Calculated properties

Hf₃Ni₃Sb₄ (hafnium nickel antimonide) (space group I4̄3d) by the learned potential PET-OMATPES (at r2SCAN's structures) => E_f (MLIP) -0.586 eV/atom, ΔE vs. the mixture or the other trial (MLIP) 52 meV per atom, ML-potential pressure P at the DFT lattice parameters -0.4 GPa
CaMg₃Te₄ (calcium magnesium telluride) (space group P4̄3m) by r2SCAN meta-GGA => ρ 3.57 g/cc, energy above the convex hull of competing phases 96 meV per atom, E_coh 3.22 eV/atom
B₆CuS₂Si (space group C2/m) by r2SCAN+rVV10 => calculated E_g (direct) 0.82 eV
Ta-Ni compound TaNi₃ (space group Pm3̄m) by r2SCAN meta-GGA => V/N 12.1 A^3/atom; vs experimental value: TaNi3 (Pmmn): volume = 12.22 Å³/atom (diffraction)
BrClO₂Y₂ (space group P4mm) by r2SCAN meta-GGA => ρ 4.61 g/cc, energy above the convex hull of competing phases 17 meV per atom, E_coh 6.08 eV/atom
L21 NiRh₂Sn, no spin by r2SCAN meta-GGA => V/N 14.4 A^3/atom; vs experimental value: NiRh2Sn (Fm-3m): volume = 14.44 Å³/atom (diffraction)
stishovite (SiO2) (space group P42/mnm) by HSEsol => calculated electronic band gap 7.99 eV; vs experimental value: optical gap = 8.75 eV (single crystal, 290 K, optical absorption threshold)
Cu₂GeK₂S₄ (space group P1) by HSE06 hybrid DFT => calculated electronic band gap 1.97 eV; vs experimental value: Cu2GeK2S4 (monoclinic): band gap = 2.3 eV (single crystal)
argutite (germanium dioxide) by GGA-PBE => ρ 5.94 g/cc, energy above the convex hull of competing phases 10 meV per atom, E_coh 4.91 eV/atom; vs experimental value: density = 6.239 g/cm³ (tetragonal, 298 K), cohesive energy = 340.9 kcal/mol (rutile)
BaOsO3 (space group Pm-3m) by r2SCAN meta-GGA => ρ 9.54 g/cc, energy above the convex hull of competing phases 88 meV per atom, E_coh 5.64 eV/atom, DOS(E_F) 0.31 per eV per atom
BaReO3 (space group Pm-3m) by r2SCAN linear response => linear-response magnon bandwidth W 348 meV, paramagnetic Curie temperature θ_p from linear-response theory -1110 K, spin-wave speed c from linear-response exchange parameters 122.1 km s⁻¹
As₂Mn₄Se (space group Cmcm) by r2SCAN meta-GGA => maximum on-site magnetic moment 4.05 Bohr magnetons, magnetization 0.00 T, ferromagnetic stabilization energy relative to the lowest competing magnetic order -439 meV per magnetic atom
Na₈Fe₃S₈ (sodium iron sulfide) (space group C2) by r2SCAN meta-GGA => energy above the convex hull of competing phases 15 meV per atom
NaFeF4 (space group I41/a) by r2SCAN+U => maximum on-site magnetic moment 3.94 Bohr magnetons, magnetization 0.00 T, ferromagnetic stabilization energy relative to the lowest competing magnetic order -10 meV per magnetic atom
PbPtTe (lead platinum telluride) (space group Pca2₁) by r2SCAN meta-GGA => V/N 24.7 A^3/atom
Cs₂K₃AgAs₂ (cesium potassium silver arsenide) (space group R3̄m) by a fit to the RPA's screening (on r2SCAN's bands) => screening wave vector 1.11 Å⁻¹